First-principles data

## vacancy-ordered double perovskite SnRb₂Cl₆ [Fm3̄m], -2% uniaxial strain along [001]
r2SCAN+D3(BJ) results
volume: 28.1 A^3/atom
lab value: unstrained SnRb2Cl6 (Fm-3m): volume = 28.94 Å³/atom (diffraction)

## GaIrMg [I4mm], +2% biaxial strain in the (001) plane
HSE06 results
volume: 15.3 A^3/atom

## ZnCd₅Te₂S₂Se₂ [Cm]
PET-OMat-S (machine-learned potential) results
volume: 29.4 A^3/atom

## W3MoN4 [P-6m2]
HISS+SOC results
volume: 9.9 A^3/atom

## omega-Fe [P6/mmm]
r2SCAN-L results
volume: 12.1 A^3/atom
lab value: Fe (Im-3m): volume = 11.78 Å³/atom (diffraction)

## Be4Si3CN8 [C2]
rMS-RPBEl results
volume: 8.2 A^3/atom

## Sc6S2Se2Te5 [C2/m]
rVV10 results
volume: 27.8 A^3/atom

## PdCu₅Ir₄ [P2/m]
r²SCAN results
volume: 13.1 A^3/atom

## InTlCuAgSe₄ [I4̄]
HSE06 results
volume: 26.9 A^3/atom

## ZnAu₂MgBa [I4̄m2]
PBEsol results
volume: 23.1 A^3/atom

## Ga₂CuZr [P4/nmm]
LDA results
volume: 15.8 A^3/atom

## MnPdNi4 [F-43m]
HISS results
remark: doubtful
volume: 12.5 A^3/atom